PuGa2 (P6/mmm) by r²SCAN -> energy of formation -0.59 eV/atom; vs experimental value: formation enthalpy -189.9 kJ/mol (solution calorimetry)